1. alpha-alumina: PBE+D3 volume 8.6 Å³ per atom [measured: volume = 8.47 Å³/atom (diffraction)]
2. NbI5 (P-1), on the r2SCAN+rVV10 structure: r2SCANh calculated band gap 1.35 eV [measured: NbI5 (phase not stated): band gap = 1.0 eV]